Task: estimate the DFT-PBEsol result for AuAgW16 (space group C2/m).
Answer: lowest ω_opt(Γ) (< 0 if imaginary) 49.37 cm^-1

Q: What does r2SCAN+D3(BJ)-ATM give for C14H12Br4 (space group P-1) (at 1.5 GPa)?
A: The volume per atom is 11 Å^3/atom.
As measured, C14H12Br4 (P-1) at ambient pressure has a volume of 12.28 Å³/atom (100 K, diffraction).

Q: What does PBEsol0 give for HfLaSbO6 (space group P312) (biaxially strained by +0.5% in the (11-20) plane)?
A: The calculated band gap is 5.8 eV.

Task: estimate the hybrid DFT (HSE06) result for W2Ta3 (space group I4/mmm).
Answer: average DOS within approximately ±0.2 eV of the Fermi level 0.751 states/eV per atom, GH 47.24 GPa, E_Hill 133.1 GPa, elastic constant C11 345.8 GPa, elastic constant C12 171.9 GPa and elastic constant C13 202.1 GPa
As measured, Ta0.6W0.4 (alloy, Im-3m) has a Young's modulus of 290 GPa (polycrystal, powder metallurgy, read from smoothed curve).